Computed values

AgRb3Br2 (space group I4/mmm)
functional: HSE06
average volume per atom: 45.1 A^3/atom

InSr3O (space group Pm-3m)
functional: HSE06
average volume per atom: 28.4 A^3/atom

GeBi4Te7 (space group P-3m1), biaxially strained by -1% in the (0001) plane
functional: rVV10
average volume per atom: 34.5 A^3/atom

In3Al3NP5 (space group P3m1), +0.5% uniaxial strain along [1-100]
functional: HSE06
average volume per atom: 21.3 A^3/atom

Rb2CsNbO4 (space group I-42m)
functional: PBEsol
average volume per atom: 24.5 A^3/atom

ordered Ge0.4Sn0.6 (space group R3m)
functional: HSE06
average volume per atom: 30.0 A^3/atom

CuPt (space group Pm-3m)
functional: PBEsol
average volume per atom: 13.2 A^3/atom

Ti2WVSi4 (space group Pmm2)
functional: SevenNet-l3i5 (machine-learned potential)
average volume per atom: 14.6 A^3/atom

Al2Co (space group Fm-3m)
functional: HSE06
average volume per atom: 14.6 A^3/atom

La3Ag5MgCa3 (space group Imm2)
functional: PET-OMAD-S (machine-learned potential)
average volume per atom: 26.4 A^3/atom

CsKHgSe2 (space group I-4m2)
functional: PET-OMat-S+D3(BJ) (machine-learned potential)
average volume per atom: 33.6 A^3/atom

Ga2STe2 (space group Imm2)
functional: PET-OMAD-S (machine-learned potential)
average volume per atom: 27.7 A^3/atom

BiMg2K3O6 (space group C2/m)
functional: PBEsol
average volume per atom: 13.6 A^3/atom

Tl2SrP2 (space group P63/mmc)
functional: PBEsol
average volume per atom: 27.1 A^3/atom

Zn4SnSe5 (space group Imm2)
functional: MACE-MPA-0 (machine-learned potential)
average volume per atom: 26.2 A^3/atom

ordered Ga0.5Al1.5NP (space group P3m1), biaxially strained by +4.5% in the (0001) plane
functional: vdW-DF2
average volume per atom: 17.6 A^3/atom

ordered ThSi0.75Ge0.25Se (space group C2/m)
functional: r2SCAN
average volume per atom: 23.8 A^3/atom

AlIn4As2NSb2 (space group Cm)
functional: PBEsol
average volume per atom: 25.6 A^3/atom

HgIn2Te2 (space group P21/m)
functional: HSE06
average volume per atom: 31.2 A^3/atom

Ge2STe (space group Cm), +0.5% biaxial strain in the (001) plane
functional: WC
average volume per atom: 22.9 A^3/atom

HfZnCu2S4 (space group I-42m), biaxially strained by -0.8% in the (001) plane
functional: PBEsol
average volume per atom: 19.1 A^3/atom

ordered Ba0.25Sr0.25Ca0.5O2 (space group C2/m)
functional: MS1
average volume per atom: 14.8 A^3/atom

GaB2NAs2 (space group P3m1)
functional: PBEsol
average volume per atom: 13.1 A^3/atom

PtAg5 (space group Pmmm)
functional: HSE06
average volume per atom: 17.1 A^3/atom

ordered MoGe0.5Si1.5 (space group P4/mmm)
functional: LDA
average volume per atom: 13.4 A^3/atom

Zn3MoN4 (space group Pmn21)
functional: HISS
average volume per atom: 12.0 A^3/atom
observed: volume = 12.33 Å³/atom (295 K, diffraction)

alpha-Sn, biaxially strained by -0.5% in the (110) plane
functional: LDA
average volume per atom: 34.1 A^3/atom
observed: unstrained Sn (Fd-3m): volume = 34.19 Å³/atom (diffraction)

ZnCdSn3O8 (space group Cm)
functional: PBEsol
average volume per atom: 13.0 A^3/atom

Al2Na2Po3Te (space group Fmm2)
functional: PBEsol
average volume per atom: 29.7 A^3/atom

Pb3ZnS3Se (space group R3m)
functional: optB86b-vdW
average volume per atom: 24.2 A^3/atom

Heusler Ni2MgSb
functional: LDA
average volume per atom: 13.8 A^3/atom
observed: volume = 13.84 Å³/atom (diffraction)

Mg2CaSb2 (space group P-3m1), biaxially strained by +2% in the (0001) plane
functional: PBEsol
average volume per atom: 28.6 A^3/atom
observed: unstrained Mg2CaSb2 (P-3m1): volume = 28.51 Å³/atom (diffraction)